First-principles data

| Formula | Symmetry | Case | Theory | Remark | Result |
|---|---|---|---|---|---|
| Tm2Ni4Ga3 | Cmce | - | RPBE | - | H adsorption energy (RPBE) -0.72 eV; E_ads of CO (RPBE) -1.709 eV; RPBE-calculated ΔE_ads(H) − ΔE_ads(CO) 0.99 eV |
| NbBO4 | No. 82 | - | G₀W₀@r²SCAN (with r²SCAN's spin-orbit coupling added) | - | computed spin-orbit-corrected G0W0 minimum direct gap 7.45 eV; computed difference between the direct and fundamental band gaps (G0W0+SOC) 0.05 eV |
| Cs4Ca3F10 | I4/mmm | - | a hybrid's calculation of manganese's light (HSE06 ΔSCF on r²SCAN+U's structure, scaled to measurement) | - | Mn²⁺ photoluminescence (PL) energy 2.235 eV |
| GdPt5Sb | R-3 | (10-14) surface | r2SCAN meta-GGA | perhaps lowered by a distortion | γ_surf 1.40 J m⁻² |